DFT results

Q: What does BLYP give for BaLi in Pm-3m?
A: The average volume per atom is 42.1 Å3/atom.

Q: What does PBEsol give for Ga2AlN3 in #119 (+1% biaxial strain parallel to (001))?
A: The average volume per atom is 11.2 Å3/atom.

Task: estimate the Stillinger-Weber (force field) result for Zn2STe in P-4m2 (+3% biaxial strain in the (001) plane).
Answer: average volume per atom 24.8 Å3/atom

Task: estimate the MEAM (force field) result for fcc elemental lithium.
Answer: average volume per atom 21.3 Å3/atom
Measurements on Li (Fm-3m) find a volume of 21.35 Å³/atom (diffraction).

Q: What does PET-MAD-S 1.6 (machine-learned potential) give for Zr2RuSi in #194?
A: The average volume per atom is 19.1 Å3/atom.

Task: estimate the LDA result for thiogallate-type cadmium aluminum selenide.
Answer: average volume per atom 24.3 Å3/atom
Experimentally, it has a volume of 25.20 Å³/atom (diffraction).

Task: estimate the LDA result for rock salt calcium monosulfide in #225 (-1.6% biaxial strain parallel to (111)).
Answer: average volume per atom 21.1 Å3/atom
Experiment gives unstrained CaS (Fm-3m) a volume of 23.03 Å³/atom (diffraction).

Q: What does LDA give for KScO2 in R-3m?
A: The average volume per atom is 12.9 Å3/atom.

Task: estimate the PET-MAD-S 1.6 (machine-learned potential) result for WMoCSi in #156.
Answer: average volume per atom 12.5 Å3/atom

Q: What does PET-MAD-S 1.6 (machine-learned potential) give for antifluorite Rb2Se in Fm-3m (+2.4% biaxial strain in the (001) plane)?
A: The average volume per atom is 44.6 Å3/atom.
When unstrained Rb2Se (Fm-3m) is measured, the volume is 42.97 Å³/atom (diffraction).

Task: estimate the SCAN result for cubic strontium difluoride in #225 (under 15 GPa).
Answer: average volume per atom 14.0 Å3/atom
Experiment gives SrF2 (Fm-3m) at ambient pressure a volume of 16.26 Å³/atom (diffraction).

Q: What does GFN1-xTB (tight binding) give for CuAu-ordered In0.5Ga0.5P?
A: The average volume per atom is 24.1 Å3/atom.

Q: What does LDA give for elemental ruthenium (under 9 GPa)?
A: The average volume per atom is 12.7 Å3/atom.
Experimentally, Ru (P63/mmc) at ambient pressure has a volume of 13.55 Å³/atom (diffraction).

Task: estimate the PET-OMAD-S (machine-learned potential) result for TiW2Al in #123.
Answer: average volume per atom 15.4 Å3/atom

Task: estimate the PBEsol result for WCSi in #107.
Answer: average volume per atom 11.8 Å3/atom

Task: estimate the r2SCAN+D3(BJ) result for ordered AlP0.5Sb0.5 in #156.
Answer: average volume per atom 24.4 Å3/atom

Task: estimate the r2SCAN result for CdZn2Sb2 in P-3m1.
Answer: average volume per atom 24.1 Å3/atom

Task: estimate the PBEsol result for GaAl2N3 in #156.
Answer: average volume per atom 10.8 Å3/atom

Task: estimate the optB86b-vdW result for hcp osmium (-0.8% biaxial strain parallel to (0001)).
Answer: average volume per atom 14.0 Å3/atom
In the lab, unstrained Os (P63/mmc) shows a volume of 13.99 Å³/atom (diffraction).

Q: What does SevenNet-l3i5+D3(BJ) (machine-learned potential) give for 2H-stannic sulfide in #164?
A: The average volume per atom is 22.6 Å3/atom.

Q: What does PBE give for B1 lithium chloride?
A: The average volume per atom is 17.2 Å3/atom.
Experimentally, LiCl (Fm-3m) has a volume of 17.00 Å³/atom (diffraction).

Task: estimate the EAM (force field) result for TaMo in #129.
Answer: average volume per atom 16.7 Å3/atom

Q: What does Stillinger-Weber (force field) give for 2H-zinc monosulfide ([0001] axis strained uniaxially by -1%)?
A: The average volume per atom is 19.7 Å3/atom.
As measured, unstrained ZnS (P63mc) has a volume of 19.81 Å³/atom (diffraction).

Q: What does PBEsol give for Ga2Ge in #140?
A: The average volume per atom is 18.9 Å3/atom.

Q: What does EAM (force field) give for TaTiMo2 in #225?
A: The average volume per atom is 16.5 Å3/atom.

Q: What does r2SCAN give for CdZnO2 in P-4m2?
A: The average volume per atom is 13.8 Å3/atom.

Task: estimate the PBE result for Li2Sn in #194.
Answer: average volume per atom 18.8 Å3/atom

Task: estimate the PBEsol result for D022 titanium trialuminide (under 9 GPa).
Answer: average volume per atom 14.5 Å3/atom

Q: What does PBEsol give for Na2Te in Fm-3m?
A: The average volume per atom is 31.8 Å3/atom.
Experimentally, it has a volume of 32.60 Å³/atom (diffraction).

Task: estimate the PET-OMAD-S (machine-learned potential) result for cubic tantalum(IV) carbide (+0.8% biaxial strain parallel to (001)).
Answer: average volume per atom 11.1 Å3/atom
As measured, unstrained TaC (Fm-3m) has a volume of 11.04 Å³/atom (diffraction).

Task: estimate the PBE result for zinc-blende InP in F-43m (+1.5% biaxial strain in the (111) plane).
Answer: average volume per atom 26.9 Å3/atom
In the lab, unstrained InP (F-43m) shows a volume of 25.27 Å³/atom (diffraction).

Task: estimate the revPBE result for platinum.
Answer: average volume per atom 15.7 Å3/atom
As measured, Pt (Fm-3m) has a volume of 15.08 Å³/atom (diffraction).